DFT results

Crystal; Symmetry; Case; Theory; Volume [Å³/atom]; expt.
MnPd₅; Cmmm; -; DFT (PBEsol); 14.4; -
Ag2Al2Se3S; C2; -; r2SCAN meta-GGA; 23.6; -
BaCdS₂; R-3m; -; HSE06 hybrid DFT; 39.0; BaCdS2 (Pnma): volume 26.38 Å³/atom (diffraction)
ordered Mg₀.₈Zn₀.₂O; I4/m; -; DFT-LDA; 9.2; -
ZrIrPdAl; F-43m; -; PET-MAD-S 1.6 (machine-learned potential); 16.2; -
Ba₂SrMn₂O₈; R-3m; -0.75% (0001) biaxial strain; r2SCAN+rVV10; 14.7; -
ordered In₀.₂₅Al₀.₇₅Sb; P-43m; external pressure of 3 GPa; PET-OMat-S (machine-learned potential); 29.9; -
K3RbSnGeAs4; P1; -; MACE-MPA-0 (machine-learned potential); 33.9; -
LiICl2; P63/mmc; -; SCAN+rVV10; 26.1; -
AgAl; P42/mmc; -; DFT (PBEsol); 16.2; AgAl (R-3m): volume 17.18 Å³/atom (diffraction)
Cs₂HfBr₂I₄; C2/m; -; PET-OMat-S (machine-learned potential); 45.8; -
Pd₂Cu₃In; P-62m; -; DFT-LDA; 13.6; -